Calculated properties

Ti4ZnInO2 (P-6m2) by PBEsol => cell volume per atom 13 Å³/atom
ordered Ti0.5Zr0.5Se0.5Te1.5 (P3m1, trigonal) by LDA => cell volume per atom 26 Å³/atom
Mo2RhCu (Pmmm) by PBEsol => cell volume per atom 14 Å³/atom
RbBrF2 (R-3m, rhombohedral) by PBEsol => cell volume per atom 27 Å³/atom
ordered AlP0.25Sb0.75 (R3m, rhombohedral) by PET-OMAD-S (machine-learned potential) => cell volume per atom 27 Å³/atom
ZnAl2O4 spinel (Fd-3m) by WC => cell volume per atom 10 Å³/atom; vs measured: volume = 9.46 Å³/atom (diffraction)
InAgTe2 (I-42d, tetragonal) by HISS => cell volume per atom 34 Å³/atom; vs measured: volume = 33.02 Å³/atom (diffraction)
NiSr2Ge (R3m, rhombohedral) by r2SCAN => cell volume per atom 32 Å³/atom
AuRb2Cl (R-3m, rhombohedral) by BLYP => cell volume per atom 44 Å³/atom
LiNaTeO4 (I-4, tetragonal), +1.6% [110] uniaxial strain by PET-OMAD-S (machine-learned potential) => cell volume per atom 17 Å³/atom
Rh3In (I4/mmm) by r2SCAN => cell volume per atom 15 Å³/atom
ordered W0.8Mo0.2N (P-6m2, hexagonal) by vdW-DF-C09 => cell volume per atom 10 Å³/atom